Calculated properties

Formula; Symmetry; System; Theory; Remark; Result; observed
B19 TiPt; Pmma; +2% biaxial strain in the (100) plane, other dimensions held; r²SCAN; -; calculated band gap 0.0 eV; -
beryllium cadmium lead arsenide BeCdPb₂As₄; I4̄; -1.2% uniaxial strain parallel to [110]; PET-OMAD-S (machine-learned potential); -; volume 26 Å³/atom; -
Pt₂Ni intermetallic; P3̄m1; -; vdW-DF2; -; volume 16 Å³/atom; -
FePdCu₂ intermetallic; I4̄m2; -; MACE-MPA-0 (machine-learned potential); -; "elastic constant C44 85.61 GPa; Poisson's ratio (Hill average) 0.338; longitudinal speed of sound in a polycrystal 5.079 km/s; transverse speed of sound in a polycrystal 2.511 km/s; elastic Debye temperature 356.7 K"; -
Mo₃PtS₄Te₄; P2/m; -; LDA; doubtful: it includes the strain energy of another functional's geometry; formation energy -0.4 eV/atom; -
InAl₅As₄Bi₂; P3m1; at the lattice parameters of InAl₅As₄Sb₂; PBEsol; -; "elastic constant C44 15.02 GPa; Poisson's ratio (Hill average) 0.354; longitudinal speed of sound in a polycrystal 4.159 km/s; transverse speed of sound in a polycrystal 1.978 km/s; elastic Debye temperature 224.4 K"; -
TaPt₃ intermetallic; Pm3̄m; -; PBEsol; without LO-TO splitting; highest zone-center phonon frequency 162 cm-1; -
CuAuAgIn intermetallic; Pmm2; -; r²SCAN; doubtful: it includes the strain energy of another functional's geometry; formation energy 0.0 eV/atom; -
tin antimonide SnSb₃; R3̄m; -1% uniaxial strain parallel to [112̄0]; SevenNet-l3i5 (machine-learned potential); -; "energy relative to the unstrained cell 0.361 meV/atom; uniaxial stress, positive in tension -0.366 GPa"; -
NdCuAl intermetallic; P6̄2m; -; PBEsol; -; "density of states within about 0.2 eV of the Fermi level 2.039 states/eV per atom; spin polarisation near the Fermi level 76.60 %; largest spin moment on one atom 3.041 μB"; -
PoSe3; Im-3m; +1.5% biaxial strain in the (001) plane; PBEsol; -; "density of states within about 0.2 eV of the Fermi level 0.585 states/eV per atom; mean Fermi velocity 12.25 10⁵ m/s; mean in-plane stress, positive in tension 2.099 GPa"; -
zirconium indium cadmium carbide Zr₄InCdC₂; P6̄m2; -; PET-MAD-S 1.6 (machine-learned potential); without LO-TO splitting; highest zone-center phonon frequency 542 cm-1; -
LuF3; Pmmn; -; PBEsol; -; "density 8.598 g/cm³; mean distance to the nearest neighbour 2.276 Å; lattice constant a 3.602 Å; lattice constant b 4.803 Å; lattice constant c 5.178 Å; mean distance from the Lu site to its 10 nearest neighbours 2.365 Å"; LuF3 (Pnma): density = 8.44 g/cm³
Zr2NiS4; Cm; -1.5% uniaxial strain along [010]; PBEsol; -; "energy relative to the unstrained cell 2.083 meV/atom; uniaxial stress, positive in tension -2.285 GPa"; -
Ag3TeS3F; R3m; -; TASK; -; calculated smallest direct gap 1.553 eV; -
Be₂Cd₃Se₃Te₂; R3m; -; PET-OMat-S (machine-learned potential); -; bulk modulus 45 GPa; -
Co₂Ag₃Ni₃ intermetallic; Amm2; -; MACE-MPA-0 (machine-learned potential); -; lowest optical phonon at the zone centre (negative if imaginary) 57.94 cm⁻¹; -
iron silicide Fe₅Si; P3̄m1; biaxially strained by +0.5% in the (0001) plane; PBEsol; -; "density of states within about 0.2 eV of the Fermi level 0.776 states/eV per atom; spin polarisation near the Fermi level -19.57 %; largest spin moment on one atom 2.329 μB; magnetocrystalline anisotropy (positive for an easy axis) -0.010 meV/atom; magnetocrystalline anisotropy per volume (positive for an easy axis) -0.145 MJ/m³; orbital moment of the most magnetic element 0.038 μB"; -
magnesium sodium tin sulfide MgNa₂SnS₄; P4̄2m; -; r2SCANh; -; calculated band gap 2.7 eV; -
C₁₃H₁₁Br₂N₂Sb; Cm; -; LAK; doubtful; hole mass (harmonic mean over directions) 4.486 m_e; -
NiTaF6; P4/mmm; P4/mmm order with 33% unlike pairs; LDA; doubtful: it includes the strain energy of another functional's geometry; energy relative to the Fm-3m order 325.8 meV/atom; -
lithium strontium silver phosphide LiSr₂AgP₂; P6̄m2; -; HSE06; -; calculated band gap 1.3 eV; -
CsKTeSe; P3m1; +2.4% uniaxial strain along [11-20], other dimensions held; mTASK; -; hole mass (harmonic mean over directions) 2.881 m_e; -
InBi intermetallic; P6̄m2; +2% uniaxial strain parallel to [0001]; r2SCAN+D3(BJ); -; volume 29 Å³/atom; unstrained InBi (P4/nmm): volume = 29.88 Å³/atom (diffraction)